DFT results

crystal, symmetry, case, method, calculated bandgap energy [eV], experimental value
CsRbSrTe2O8, R3m, -, HISS, 5.63, -
HfScTa2Ga2, Imma, -, r²SCAN, 0.00, -
Li3PTeSe3, Cm, -, LDA, 1.32, -
InGa3N4, Amm2, under biaxial strain of -2% in the (001) plane, DD-r2SCANH, 2.11, "In0.25Ga0.75N (alloy, wurtzite, P63mc): band gap 2.71 eV (film, spectroscopic ellipsometry)"
LaIn2BiTe2S2, P2/m, -, B3PW91, 0.96, -
Cs6B2SO5, Pm, -, GGA-PBEsol, 1.38, -
Ge3Se4, Pbam, -, WC, 0.00, -
Mg5Y, P4/mmm, -, HSE, 0.00, -